In experiments on unstrained Ni3In (P63/mmc), the band gap is 0 eV (a metal, no gap). LDA gives Cu3Au-type Ni3In (-1.2% uniaxial strain along [001]) a calculated bandgap of 0.00 eV.
PBEsol+DMFT predicts that tetragonal BaHfRuAs2 (No. 119) has a largest long-lived d-shell local moment in the paramagnetic state of 0.216 μ_B, a largest instantaneous d-electron local moment of 1.522 μ_B and a quasiparticle mass enhancement 1/Z of 1.178.
PBEsol gives Pb4P2IBr (P2/m) a compression modulus of 44 GPa.
As measured, In0.25Ga0.75N (alloy, wurtzite, P63mc) has a band gap of 2.71 eV (film, spectroscopic ellipsometry). WC gives rhombohedral ordered In0.25Ga0.75N (No. 160) (+1.5% shear strain between [1-100] and [11-20]) a calculated lowest direct bandgap of 0.652 eV.
r2SCAN+SOC gives YZrGe (P4/nmm) an electronic DOS in a window of about ±0.2 eV centered on the Fermi energy of 0.700 states/eV per atom.
SevenNet-l3i5 (machine-learned potential) predicts that WCu5Al4 (P4/mmm) (remark: doubtful: it relaxed to a cell whose proportions differ from the given one's by over 8%) has an elastic stiffness constant C44 of 33.24 GPa, a Voigt-Reuss-Hill Poisson ratio ν_VRH of 0.429, an isotropic aggregate VP of 4.570 km/s, an aggregate shear-wave velocity VS of 1.609 km/s and a Debye temperature (elastic) of 228.5 K.
HSE06 predicts that MnAg2AuS4 (I-42m) (+1% biaxial strain in the (001) plane, other dimensions held) has an electronic DOS in a window of about ±0.2 eV centered on the Fermi energy of 0.332 states/eV per atom, a spin polarisation of the electronic states near the Fermi level of 78.32 % and a highest spin magnetic moment among all atomic sites of 3.885 μ_B.
HSE06 gives Mg2Sc2MoWO8 (C2/m) (at 10 GPa) (remark: not the ground state; without LO-TO splitting) a maximum zone-center phonon frequency (no LO-TO splitting) of 711 cm^-1.
When RuGe (B20 cubic, P213) is measured, the band gap is 0.15 eV (ceramic, electrical resistivity). WC gives hexagonal RuGe (No. 191) a calculated bandgap of 0.00 eV.
LDA gives cubic Mg3Ga (No. 221) a cell volume per atom of 19.3 Å^3/atom.
HSE06 gives Ta4NiAl (I422) a lowest optical-branch frequency at the BZ center (negative for an imaginary mode) of 58.12 cm^-1.
r2SCAN predicts that tetragonal YTiNbIr2 (No. 119) has an E_form of -0.81 eV/atom.